Task: estimate the revPBE result for Ag3In3Bi2 (Pm).
Answer: density of states within about 0.2 eV of the Fermi level 0.384 states/eV per atom

Task: estimate the LDA result for L10 AuCu.
Answer: density of states within about 0.2 eV of the Fermi level 0.316 states/eV per atom, Drude plasma energy (mean over directions) 8.166 eV, Drude plasma energy (in the basal plane) 8.206 eV, Drude plasma energy (along c) 8.087 eV, resistivity times mean free path, ρλ (mean over directions) 8.399 10⁻¹⁶ Ω m² and resistivity times mean free path, ρλ (in the basal plane) 8.037 10⁻¹⁶ Ω m²

Q: What does SCAN give for La3Si2 (P4/mbm)?
A: The density of states within about 0.2 eV of the Fermi level is 1.000 states/eV per atom.

Q: What does r2SCAN+rVV10 give for La2CoCuSb4 (P-4m2)?
A: The density of states within about 0.2 eV of the Fermi level is 0.436 states/eV per atom, the spin polarisation near the Fermi level is -20.89 % and the largest spin moment on one atom is 1.708 μB.

Task: estimate the SCAN result for LaTiO2S (P4/mmm).
Answer: density of states within about 0.2 eV of the Fermi level 0.368 states/eV per atom

Q: What does LDA give for beta-NiZn (Pm-3m)?
A: The density of states within about 0.2 eV of the Fermi level is 0.556 states/eV per atom and the mean Fermi velocity is 5.002 10⁵ m/s.

Task: estimate the r2SCAN result for TiN (titanium mononitride).
Answer: density of states within about 0.2 eV of the Fermi level 0.413 states/eV per atom and mean Fermi velocity 7.246 10⁵ m/s

Q: What does r2SCAN give for MnFe (P4/mmm) (under uniaxial strain of +1.6% in the [001] direction) (remark: doubtful)?
A: The density of states within about 0.2 eV of the Fermi level is 1.411 states/eV per atom, the mean Fermi velocity is 3.313 10⁵ m/s, the energy relative to the unstrained cell is 2.120 meV/atom and the uniaxial stress, positive in tension is 4.482 GPa.

Measurements on NiAl (Pm-3m) find a shear modulus of 70 GPa (single crystal, aggregate average of measured single-crystal constants) and a Young's modulus of 190 GPa.
Task: estimate the PBEsol result for B2 nickel monoaluminide (Pm-3m).
Answer: density of states within about 0.2 eV of the Fermi level 0.411 states/eV per atom, mean Fermi velocity 7.266 10⁵ m/s, shear modulus (Hill average) 79.13 GPa, Young's modulus (Hill average) 206.0 GPa, Drude plasma energy (mean over directions) 7.289 eV and resistivity times mean free path, ρλ (mean over directions) 7.145 10⁻¹⁶ Ω m²

Q: What does PBEsol give for GaAlNAs (P3m1) (ε_biax = -1% in the (0001) plane)?
A: The density of states within about 0.2 eV of the Fermi level is 0.139 states/eV per atom, the energy relative to the unstrained cell is 1.751 meV/atom, the mean in-plane stress, positive in tension is -1.873 GPa and the mean Fermi velocity is 4.363 10⁵ m/s.

Task: estimate the r2SCAN+rVV10 result for Pt3Zn3GaSn (Amm2).
Answer: density of states within about 0.2 eV of the Fermi level 0.286 states/eV per atom

Q: What does LDA give for AuO2 (gold dioxide) (Cmcm)?
A: The density of states within about 0.2 eV of the Fermi level is 0.776 states/eV per atom.

Q: What does LDA give for PdNi3Ge4 (Pm)?
A: The density of states within about 0.2 eV of the Fermi level is 0.326 states/eV per atom.

Task: estimate the PBEsol result for BiCoO3 (bismuth cobaltite) (P4mm) (under 6 GPa) (remark: doubtful).
Answer: density of states within about 0.2 eV of the Fermi level 0.505 states/eV per atom

Q: What does rVV10 give for ZnO (zinc(II) oxide) (P4/nmm) (remark: doubtful)?
A: The density of states within about 0.2 eV of the Fermi level is 0.069 states/eV per atom.

Task: estimate the r2SCAN result for Sn4Ge3C (P-43m) (remark: doubtful).
Answer: density of states within about 0.2 eV of the Fermi level 0.088 states/eV per atom